Simulation summary

According to BLYP, SrCo2GeP in I4mm has a density of states within about 0.2 eV of the Fermi level of 0.542 states/eV per atom.

According to DFT-r2SCAN, MnP-type nickel monosilicide (uniaxial strain ∥ [100]: +2%) has a density of states within about 0.2 eV of the Fermi level of 0.244 states/eV per atom, an energy relative to the unstrained cell of 2.896 meV/atom and a uniaxial stress, positive in tension of 4.019 GPa.

At the SCAN+rVV10 level, OsLaH6 in R-3m (at the lattice parameters of ThOsH6) shows a density of states within about 0.2 eV of the Fermi level of 0.206 states/eV per atom, a spin polarisation near the Fermi level of -88.48 % and a largest spin moment on one atom of 0.873 μB.

According to PBEsol+SOC, Ni7Ag in Fm-3m (remark: doubtful) has a density of states within about 0.2 eV of the Fermi level of 1.534 states/eV per atom.

Experiment gives unstrained NiSi2 (Fm-3m) a plasma energy of 4.6 eV. At the r2SCAN+rVV10 level, CaF2-type nickel disilicide ((110) in-plane biaxial strain of -1.5%) shows a density of states within about 0.2 eV of the Fermi level of 0.270 states/eV per atom, a mean Fermi velocity of 6.411 10⁵ m/s, a Drude plasma energy (mean over directions) of 5.377 eV, a resistivity times mean free path, ρλ (mean over directions) of 13.54 10⁻¹⁶ Ω m², an energy relative to the unstrained cell of 5.666 meV/atom and a mean in-plane stress, positive in tension of -4.567 GPa.

At the DFT (LDA) level, Ni3CoFe2 in P2/m shows a density of states within about 0.2 eV of the Fermi level of 0.843 states/eV per atom, a spin polarisation near the Fermi level of -45.34 % and a largest spin moment on one atom of 2.466 μB.

At the DFT-r2SCAN level, NiY2N2 in I4/mmm shows a density of states within about 0.2 eV of the Fermi level of 0.167 states/eV per atom and a resistivity times mean free path, ρλ (in the basal plane) of 132.5 10⁻¹⁶ Ω m².

According to DFT-PBEsol, VRh2Ga in Fm-3m has a density of states within about 0.2 eV of the Fermi level of 1.353 states/eV per atom, a mean Fermi velocity of 1.769 10⁵ m/s, a spin polarisation near the Fermi level of 63.43 % and a largest spin moment on one atom of 1.130 μB.